Calculated properties

We ran r²SCAN+SOC on LaRhSn2 in Cmcm and found that its density of states N(E) averaged over approximately E$_F$ ± 0.2 eV is 0.448 states/eV per atom.
We ran r2SCAN on substitutional Ni on the Cu site ($\mathrm{Ni_{Cu}}$) in CaRhCu$_4$ in F-43m (1 in every 16 substituted) and found that its density of states N(E) averaged over approximately E$_F$ ± 0.4 eV is 0.435 states/eV per atom.
We ran PBEsol on the (110) surface of Hf5Fe4Pd in P4/mmm (8.7 Å film) and found that its WF is 4.3 eV.
We ran HSE06 on substitutional Sb on the Ge site ($\mathrm{Sb_{Ge}}$) (site 8 of 11) in ordered Ge$_{0.6875}$Si$_{0.3125}$ in Cm (1 in every 33 substituted) and found that its calculated gap between the highest occupied and lowest unoccupied levels is 0.000 eV.
We ran SevenNet-l3i5 (machine-learned potential) on a Cu$_2$HgGeSe$_2$Te$_2$(1 1 0) slab in Fmm2 (6.0 Å thin film) and found that its specific surface energy is 0.3 J/m².
We ran HSE03 on substitutional I on the Se site ($\mathrm{I_{Se}}$) (3-fold site) in Rh$_4$InSe$_8$ in F-43m (x_I = 12.5%) and found that its density of states N(E) averaged over approximately E$_F$ ± 0.4 eV is 0.070 states/eV per atom.
We ran r2SCAN on substitutional Pd on the Si site ($\mathrm{Pd_{Si}}$) (site 1 of 2) in α-trisilicon tetranitride in P31c (1 in every 12 substituted) and found that its calculated max. energy gap near E$_F$ is 2.686 eV and its calculated gap between the highest occupied and lowest unoccupied levels is 0.439 eV. As measured, undoped Si3N4 (P31c) has an optical gap of 5.6 eV (powder, diffuse reflectance edge).
We ran r²SCAN+rVV10 on a Rb$_2$RhCo$_2$S$_4$(1 1 0) slab in Fmmm (4.9 Å thin film) (remark: doubtful: it includes the strain energy of another functional's geometry) and found that its specific surface energy is 0.8 J/m².
We ran r²SCAN+rVV10 on the (100) surface of IrRhNi2 in I-4m2 (5.4 Å film) and found that its density of states N(E) averaged over approximately E$_F$ ± 0.2 eV is 1.692 states/eV per atom.
When Na3LiS4 in C222 is calculated with BLYP (remark: doubtful), the hole effective mass m$_h$* harmonically averaged over directions is 1.103 m_e.
We ran HSE06 on Ga$_6$AlAs$_5$Sb$_2$ in I-4m2 and found that its calculated max. energy gap near E$_F$ is 1.079 eV and its calculated gap between the highest occupied and lowest unoccupied levels is 1.079 eV.
When a neutral Au interstitial in Y2Au2Sn in P42/mnm (40-atom cell, from the pure elements) is calculated with r2SCAN, the formation energy E$_f$ is 0.2 eV.